| Crystal | Space group | Case | Method | Remark | Result | measured |
|---|---|---|---|---|---|---|
| tetragonal NiCrCaAs2 | No. 119 | ferromagnetic alignment | DFT-LDA | doubtful | volume per atom 16.4 Å³ per atom | - |
| tetragonal AgAuLu | No. 107 | - | DFT (PBEsol) | - | bulk elastic modulus 112 GPa | - |
| orthorhombic InB3N2Sb2 | No. 25 | - | rev-vdW-DF2 | - | calculated bandgap energy 0.00 eV | - |
| MgCdSe2 | P-4m2 | - | MS0 | - | conduction-band effective mass 0.18 m₀ | - |
| Lu3MnFeSb3O14 | R-3m | - | r2SCAN meta-GGA | not the ground state | net spin moment 0.41 μ_B/atom | - |
| hexagonal AlZn3Sr2 | No. 187 | under biaxial strain of -1% in the (11-20) plane | r2SCAN meta-GGA | - | DOS near E_F (about ±0.2 eV) 0.605 states/eV per atom | - |
| orthorhombic Ni6VTa | No. 25 | - | DFT (PBEsol) | - | DOS near E_F (about ±0.2 eV) 0.763 states/eV per atom | - |
| orthorhombic Ti2NbZrSi4 | No. 47 | - | r2SCAN+rVV10 | - | DOS near E_F (about ±0.2 eV) 0.522 states/eV per atom | - |
| tetragonal IrBa2O4 | No. 139 | - | DFT-LDA | - | DOS near E_F (about ±0.2 eV) 0.547 states/eV per atom | - |
| cubic BiInRb2Br6 | No. 225 | - | HSE06 hybrid DFT | - | formation energy -1.27 eV/atom | - |
| orthorhombic PtPdRb2O4 | No. 38 | under biaxial strain of +2.4% in the (100) plane | DFT-LDA | - | volume per atom 20.4 Å³ per atom | - |
| tetragonal InAu3Ni | No. 107 | under 10 GPa pressure | vdW-DF3-opt1 | - | calculated bandgap energy 0.00 eV | - |
| PtCo3Al | Imm2 | - | DFT (PBEsol) | - | net spin moment 0.89 μ_B/atom | - |
| zincblende InSb | No. 216 | - | OFR2 | - | volume per atom 34.4 Å³ per atom | volume 33.85 Å³/atom (diffraction) |
| rhombohedral P4Te3 | No. 166 | - | r2SCAN meta-GGA | - | formation energy 0.30 eV/atom | - |
| tetragonal WNb2Ge2 | No. 127 | - | PBEsol+DMFT | - | largest screened d-shell local moment in the paramagnetic phase 0.087 Bohr magnetons; max. d-shell μ_inst 1.719 Bohr magnetons; m*/m_band 1.064 | - |